With HSE, we obtain for CdSb-type zinc monoarsenide a calculated Eg of 0.92 eV. Measurements on it find a band gap of 0.9 eV (diffuse reflectance).
Calculations on beryllium telluride (F-43m, no. 216) (at the r2SCAN geometry) with an optimally tuned hybrid with spin-orbit coupling yield a calculated Eg of 2.82 eV. Experiment gives it a band gap of 2.7 eV (zincblende).
Calculations on La3LuSe6 (Pnnm) (on the r2SCAN+rVV10 structure) with DD-RSH-CAM with spin-orbit coupling yield a calculated Eg of 1.04 eV. Experimentally, La3LuSe6 (Pnnm) has a band gap of 1.26 eV (powder, diffuse reflectance).
Calculations on monoclinic germanium phosphide (structure from r2SCAN with the rVV10 vdW correction) with HSE06 with spin-orbit coupling yield a calculated Eg of 1.11 eV. Measurements on GeP (C2/m) find a band gap of 0.9 eV.
Calculations on RbSn2Br5 (I4/mcm) (on the r2SCAN+rVV10 structure) with G0W0@r2SCAN yield a calculated Eg of 3.95 eV. When it is measured, the band gap is 3.08 eV (powder, diffuse reflectance).
Calculations on tetragonal TlInSe2 (I4/mcm) (on the r2SCAN+rVV10 structure) with an optimally tuned hybrid with spin-orbit coupling yield a calculated Eg of 1.06 eV. When it is measured, the band gap is 1.22 eV (single crystal, 300 K, indirect).
With B3LYP, we obtain for Pb2VO2(SeO3)2Cl (P21) a calculated Eg of 3.16 eV. Measurements on Pb2VO2(SeO3)2Cl (monoclinic) find a band gap of 2.41 eV.
With HSE, we obtain for Ba6SbB3S12 (P21/c) a calculated Eg of 3.41 eV.
With HSE06 with spin-orbit coupling, we obtain for Bi3CsSe5 (Pnma, no. 62) (structure from r2SCAN with the rVV10 vdW correction) a calculated Eg of 0.89 eV.
Calculations on Heusler SnTiRu2 (Fm-3m, no. 225) with rev-vdW-DF2 yield a calculated Eg of 0.00 eV.
With HSE, we obtain for hexagonal gallium(III) nitride (at the r2SCAN geometry) a calculated Eg of 3.19 eV. In experiments on GaN (P63mc), the band gap is 3.42 eV (direct).
Calculations on β-strontium cyanamide (R-3m, no. 166) with rVV10 yield a calculated Eg of 2.81 eV.
Calculations on spinel CdCr2O4 (Fd-3m) with r²SCAN yield a calculated Eg of 2.26 eV.
Calculations on cubic aluminium phosphide (at the r2SCAN geometry) with r2SCAN with spin-orbit coupling yield a calculated Eg of 1.91 eV. Experimentally, AlP (F-43m) has a band gap of 2.42 eV (298 K).
With revPBE, we obtain for orthopyroxene manganese metagermanate a calculated Eg of 0.59 eV.
Calculations on In2Ba2Se5 (Pbca, no. 61) with r2SCANh yield a calculated Eg of 2.50 eV.
Calculations on wolframite-type magnesium molybdate with HSE yield a calculated Eg of 4.09 eV. Measurements on MgMoO4 (C2/m) find a band gap of 4.97 eV (single crystal, optical absorption edge).
With r2SCAN+D3, we obtain for rutile germanium oxide a calculated Eg of 2.60 eV. In the lab, GeO2 (P42/mnm) shows a band gap of 4.68 eV (rutile, 10 K, optical absorption).
Calculations on beryllium aluminum oxide (Pnma, no. 62) (at the r2SCAN geometry) with evGW0 yield a calculated Eg of 10.30 eV. Measurements on it find a band gap of 9.0 eV (chrysoberyl, single crystal).
Calculations on cubic perovskite lithium barium fluoride with revPBE yield a calculated Eg of 6.68 eV. When it is measured, the band gap is 9.8 eV.
With revPBE, we obtain for Na2O2 (P-62m) a calculated Eg of 1.84 eV.
Calculations on wurtzite BeO (P63mc) (on the r2SCAN structure) with LC-ωPBE yield a calculated Eg of 15.32 eV. Measurements on it find a band gap of 10.6 eV.
Calculations on rock-salt AgF (Fm-3m) with PBE0 yield a calculated Eg of 2.21 eV. In experiments on it, the band gap is 2.8 eV (4.8 K).
Calculations on BaB6 (Pm-3m) with HSE06+D3 yield a calculated Eg of 0.31 eV.
With HSE, we obtain for natalyite (VNaSi2O6) a calculated Eg of 3.35 eV.
Calculations on B1 lutetium mononitride with B3LYP yield a calculated Eg of 1.44 eV. As measured, LuN (Fm-3m) has a band gap of 1.55 eV (rock-salt).
Calculations on brunogeierite (iron orthogermanate) with LAK yield a calculated Eg of 0.00 eV. Experimentally, Fe2GeO4 (Fd-3m) has an optical gap of 2.3 eV (spinel, single crystal, approximate, optical absorption edge).
Calculations on Mg2EuSb2 (P-3m1, no. 164) with HSEsol yield a calculated Eg of 1.02 eV.
With r2SCAN+rVV10, we obtain for alpha-aluminum oxide hydroxide a calculated Eg of 6.63 eV.
With DD-r2SCANH with spin-orbit coupling, we obtain for CsSbSe2 (P21/c) (on the r2SCAN+rVV10 structure) a calculated Eg of 2.29 eV.
With B3LYP, we obtain for Th3P4-type Nd3Te4 (remark: 4f levels left out) a calculated Eg of 0.00 eV.
With GLLB-SC, we obtain for zinc-blende CuCl (F-43m) (on the r2SCAN structure) a calculated Eg of 2.54 eV. In experiments on CuCl (F-43m), the band gap is 3.3 eV (approximate).